Calculated properties

According to hybrid DFT (HSE06), B₂O₈Po₂Sr (R3̄m) has a computed direct band gap of 4.01 eV. At the hybrid DFT (HSE06) level, MgO (Fm-3m) shows a computed direct band gap of 6.56 eV, a calculated density of 3.61 g/cc and an E_hull (compound itself excluded from the hull) of -1504 meV per atom. In experiments on MgO (Fm-3m), the band gap is 7.8 eV (magnesia) and the density is 3.6 g/cm³ (periclase, 298 K). At the hybrid DFT (HSE06) level, RbLuF4 (Cmcm) shows a computed direct band gap of 8.24 eV. At the hybrid DFT (HSE06) level, Ge₃In₁₀Te₁₉Tl₂ (C2) shows a computed direct band gap of 1.54 eV. According to hybrid DFT (HSE06), Ga₃InS₄ (P3m1) has a computed direct band gap of 2.31 eV. At the hybrid DFT (HSE06) level, HfO₁₁Ta₂Zr₂ (Pnna) shows a computed direct band gap of 4.82 eV. According to hybrid DFT (HSE06), PtSnZr (F4̄3m) has a computed direct band gap of 2.15 eV. At the hybrid DFT (HSE06) level, O₂SScY (P3m1) shows a computed direct band gap of 4.15 eV and a computed SOC-corrected band gap of 3.64 eV. According to hybrid DFT (HSE06), olivine iron thiogermanate has a computed direct band gap of 2.09 eV. Experimentally, Fe2GeS4 (Pnma) has a band gap of 1.36 eV (direct). At the hybrid DFT (HSE06) level, perovskite cadmium metatitanate (Pnma) shows a computed direct band gap of 3.75 eV, a calculated density of 6.35 g/cc and an E_hull (compound itself excluded from the hull) of 41 meV per atom. Measurements on it find a band gap of 2.8 eV (powder, diffuse reflectance) and a density of 6.5 g/cm³ (orthorhombic, 298 K). According to hybrid DFT (HSE06), CaNbO₄Ta (Pma2) has a computed direct band gap of 2.22 eV. At the hybrid DFT (HSE06) level, K₂S₄Si (C2/c) shows a computed direct band gap of 3.91 eV. At the hybrid DFT (HSE06) level, AgCsGd₂S₄ (Cmcm) shows a computed direct band gap of 2.37 eV and a computed SOC-corrected band gap of 2.30 eV. According to hybrid DFT (HSE06), LiBa3Ru2O9 (Cmcm) has a computed direct band gap of 0.70 eV. At the hybrid DFT (HSE06) level, CdCu₂S₄Si (P4̄2m) shows a computed direct band gap of 2.38 eV, a calculated density of 4.20 g/cc and an E_hull (compound itself excluded from the hull) of 43 meV per atom. In experiments on CdCu2S4Si (orthorhombic, Pmn21), the band gap is 2.45 eV and the density is 4.27 g/cm³ (X-ray density). According to hybrid DFT (HSE06), kesterite Cu₂SiTe₄Zn has a computed direct band gap of 1.45 eV. Experiment gives Cu2SiTe4Zn (tetragonal, I-42m) a band gap of 1.47 eV. At the HSE06+D3 level, gold(III) oxide chloride (R3̄) shows a computed direct band gap of 2.58 eV, a calculated density of 7.32 g/cc and an E_hull (compound itself excluded from the hull) of 65 meV per atom. According to r2SCANh, MoO₆TiZn (P3) has a computed direct band gap of 3.92 eV, a computed SOC-corrected band gap of 3.83 eV, a calculated density of 5.17 g/cc and an E_hull (compound itself excluded from the hull) of 84 meV per atom. According to hybrid DFT (HSE06), 3R-silver indium oxide has a computed direct band gap of 2.54 eV, a computed SOC-corrected band gap of 1.62 eV, a calculated density of 7.14 g/cc and an E_hull (compound itself excluded from the hull) of -30 meV per atom. When AgInO2 (R-3m) is measured, the smallest direct gap is 3.0 eV (3-layer polytype, powder, diffuse reflectance) and the band gap is 2.0 eV. According to hybrid DFT (HSE06), Al₃Ga₂I₉Se (P1) has a computed direct band gap of 4.05 eV. At the hybrid DFT (HSE06) level, AuBiK₂ (Cmcm) shows a computed direct band gap of 1.58 eV. At the hybrid DFT (HSE06) level, O₆ScY₃ (R3̄) shows a computed direct band gap of 6.22 eV and a computed SOC-corrected band gap of 6.20 eV. At the hybrid DFT (HSE06) level, Al₂La₄O₉ (P2₁/c) shows a computed direct band gap of 5.77 eV, a calculated density of 5.30 g/cc and an E_hull (compound itself excluded from the hull) of -7 meV per atom. According to r2SCANh, Lu2W3O12 (Ia-3d) has a computed direct band gap of 5.99 eV, a calculated density of 5.82 g/cc and an E_hull (compound itself excluded from the hull) of 48 meV per atom. At the hybrid DFT (HSE06) level, GdIn₃O₆ (Ia3̄) shows a computed direct band gap of 3.00 eV and a computed SOC-corrected band gap of 2.98 eV. At the DFT (r2SCAN) level, B₂O₁₂W₃ (P3̄) shows a computed direct band gap of 2.25 eV. According to HSE06+D3, F₂OSb (P1̄) has a computed direct band gap of 3.02 eV, a computed SOC-corrected band gap of 2.52 eV, a calculated density of 4.73 g/cc and an E_hull (compound itself excluded from the hull) of 191 meV per atom. According to hybrid DFT (HSE06), Ir₂Te₄Zn (Fd3̄m) has a computed direct band gap of 1.40 eV. According to hybrid DFT (HSE06), Cs2Li2TiO4 (P-1) has a computed direct band gap of 5.63 eV, a computed SOC-corrected band gap of 5.50 eV, a calculated density of 4.18 g/cc and an E_hull (compound itself excluded from the hull) of -11 meV per atom. According to hybrid DFT (HSE06), scheelite-type YAsO4 (I41/a) has a computed direct band gap of 6.14 eV. At the hybrid DFT (HSE06) level, BrCu₃K₂S₂ (R3̄m) shows a computed direct band gap of 2.58 eV and a computed SOC-corrected band gap of 2.57 eV. At the hybrid DFT (HSE06) level, Ag₂CdGa₁₂Te₂₀ (R3) shows a computed direct band gap of 1.59 eV.